DFT-PBEsol gives a sheet of TiSSe (-2.4% biaxial strain in its plane) a density of states within about 0.2 eV of the Fermi level of 0.296 states/eV per atom.

DFT (LDA) predicts that PbGe (F-43m) (on the lattice of SnGe) has a density of states within about 0.2 eV of the Fermi level of 0.085 states/eV per atom.

DFT-PBE predicts that NbAlLu₄O₁₀ (Cc, no. 9) (under biaxial strain of +3% in the (001) plane) has a volume of 15.0 Å³/atom.

WC predicts that rock-salt AgBr (under biaxial strain of +0.5% in the (111) plane) (remark: doubtful) has a hole mass (harmonic mean over directions) of 0.497 m_e. When unstrained AgBr (Fm-3m) is measured, the hole mass is 1.71 m_e (single crystal, polaron mass; one of two values from band anisotropy, cyclotron resonance).

DFT (LDA) gives Mo₂C (Pbcn, no. 60) (at 5 gigapascals) a lowest optical phonon at the zone centre (negative if imaginary) of 149.1 cm⁻¹.

DFT-PBEsol predicts that B2 AlNi (Pm3̄m, no. 221) has a volume of 11.8 Å³/atom. When it is measured, the volume is 11.96 Å³/atom (diffraction).

DFT-PBEsol gives Ni₇Pt₅Fe₄ (P4̄m2, no. 115) (shear strain of +3% between the [100] and [001] directions) a mean distance to the nearest neighbour of 2.529 Å, a shortest distance from Ni to its first shell of neighbours of 2.514 Å and a longest distance from Ni to its first shell of neighbours of 2.727 Å.

DFT (LDA) predicts that BiFeZr₂Te₂ (P4̄m2, no. 115) has a density of states within about 0.2 eV of the Fermi level of 0.896 states/eV per atom, a spin polarisation near the Fermi level of -22.38 % and a largest spin moment on one atom of 2.192 μB.

DFT-PBE gives spinel Rh₂MnO₄ (remark: doubtful) a hole mass (harmonic mean over directions) of 2.029 m_e.

LAK gives HgS (P6₃mc, no. 186) (shear strain of +2.25% between the [112̄0] and [11̄00] directions) an energy relative to the unstrained cell of 0.452 meV/atom and a shear stress of 0.289 GPa.

PBE+D3(BJ) predicts that Ti₂V₂S₇Se (P3m1, no. 156) (same cell size and shape as V₂Sn₂S₇Se) has a mean distance to the nearest neighbour of 2.437 Å and a mean distance from the Ti site to its 6 nearest neighbours of 2.446 Å.

DFT (LDA) predicts that Zr₂SSeTe₂ (P3m1, no. 156) (same cell size and shape as Mo₂SSeTe₂) has a calculated band gap of 0.00 eV.

r2SCAN+D3(BJ) predicts that tetragonal SnO (under biaxial strain of +2.4% in the (001) plane) has an energy relative to the unstrained cell of 10.67 meV/atom and a mean in-plane stress, positive in tension of 4.213 GPa.

GFN1-xTB (tight binding) predicts that AlP (R3̄m, no. 166) has a volume of 22.8 Å³/atom.

PBE+U gives Fe₄Eu₂P₃As (Amm2, no. 38) a net magnetic moment of 1.39 μB/atom.

HSE06@PBE predicts that γ-Ca₂SiO₄ (Pnma, no. 62) ((001) plane strained biaxially by -4.5%, remaining dimensions unchanged) has a calculated smallest direct gap of 6.472 eV.

BLYP gives Ni₂PCl (P4̄m2, no. 115) a volume of 17.2 Å³/atom.

DFT-PBE gives Pb2HfRuO6 (I4/m) (-1.2% biaxial strain in the (110) plane) a density of states within about 0.2 eV of the Fermi level of 0.284 states/eV per atom, a spin polarisation near the Fermi level of -93.16 % and a largest spin moment on one atom of 1.407 μB.

DFT (LDA) predicts that Au₂Ag₂PF (P4mm, no. 99) (at 10 gigapascals) has a calculated band gap of 0.00 eV.

DFT-PBEsol gives ZrNbO₄ (P4/mmm, no. 123) ([110] axis strained uniaxially by +2.4%) a calculated band gap of 0.00 eV.

PET-OMat-S (machine-learned potential) predicts that Li₆NAs (P6̄m2, no. 187) has a volume of 12.5 Å³/atom.

PBE+SOC gives a nanosheet of BiSbSTe₂ a calculated band gap of 0.40 eV.

DFT-PBE gives V₃Al₃As₈ (R3, no. 146) (remark: doubtful: it includes the strain energy of another functional's geometry) a formation energy of 0.02 eV/atom.

DFT-PBE predicts that Nb₆TaC₇ (P6̄m2, no. 187) has a volume of 11.6 Å³/atom.